HSE06@PBE gives AlB3N4 (Pmm2) (at 1 GPa) a calculated band gap of 3.8 eV.
DFT (LDA) predicts that Hg4SSe2Te (P3m1) has a lowest optical phonon at the zone centre (negative if imaginary) of 14.31 cm⁻¹.
DFT (LDA) predicts that strontium calcium lead oxide (SrCaPb2O6) (I-42m) has a lowest optical phonon at the zone centre (negative if imaginary) of -180.5 cm⁻¹.
DFT (LDA) gives hafnium tungsten oxide (HfWO5) (Pmn21) (-0.5% biaxial strain in the (010) plane) an energy relative to the unstrained cell of 1.126 meV/atom and a mean in-plane stress, positive in tension of -2.284 GPa.
DFT-PBEsol predicts that lead zirconium titanium oxide (Pb2ZrTiO6) (Pmm2) (-2.25% biaxial strain in the (001) plane) (remark: doubtful) has a hole mass (harmonic mean over directions) of 0.499 m_e.
r²SCAN+D3(BJ) predicts that ZrCl4 (P2/c) has a volume of 27 Å³/atom. When it is measured, the volume is 27.82 Å³/atom (diffraction).
DFT-r2SCAN gives HfSiO4 (R-3m) (-0.75% biaxial strain in the (0001) plane) (remark: doubtful) a hole mass (harmonic mean over directions) of 2.086 m_e.
DFT (LDA) predicts that wurtzite GaSb (P63mc) has a volume of 28 Å³/atom.